GGA-PBEsol gives anatase-type ZrO2 (remark: doubtful) a hole effective mass m_h* harmonically averaged over directions of 1.182 m₀.

GGA-PBEsol predicts that Ba2RuNbO6 (Pmmm) has an enthalpy of formation of -2.54 eV atom⁻¹.

PBE0 gives Ba2ZrSnO6 (Fm-3m) (lattice fixed to that of Ba2TiSnO6) a calculated bandgap energy of 7.00 eV. As measured, unstrained BaZr0.5Sn0.5O3 (alloy, Pm-3m) has a band gap of 4.2 eV (UV-vis diffuse reflectance at room temperature).

r²SCAN predicts that La2BiAlO6 (C2/m) has an effective mass of electrons of 1.10 m₀.